LiMgN (Pnma) by DFT-HSE06 -> calculated bandgap energy 3.48 eV [measured: LiMgN (alloy, Fm-3m): band gap = 3.2 eV (photoacoustic spectroscopy)]
Tutton salt Rb2Zn(SO4)2·6H2O by DFT-HSE06 -> calculated bandgap energy 6.85 eV